PrPt (Pnma)
functional: DFT (PBEsol)
lattice constant a: 7.309 angstrom
unit-cell parameter b: 4.567 angstrom
unit-cell edge length c: 5.685 angstrom

beta-NaFeO2-type LiInS2
functional: BEEF-vdW
lattice constant a: 6.998 angstrom
unit-cell parameter b: 8.149 angstrom
unit-cell edge length c: 6.598 angstrom
experimental value: a = 6.874, b = 8.033, c = 6.462 Å (orthorhombic wurtzite-type (beta-NaFeO2 type), Pna21 setting, X-ray diffraction, on the paper's own axes)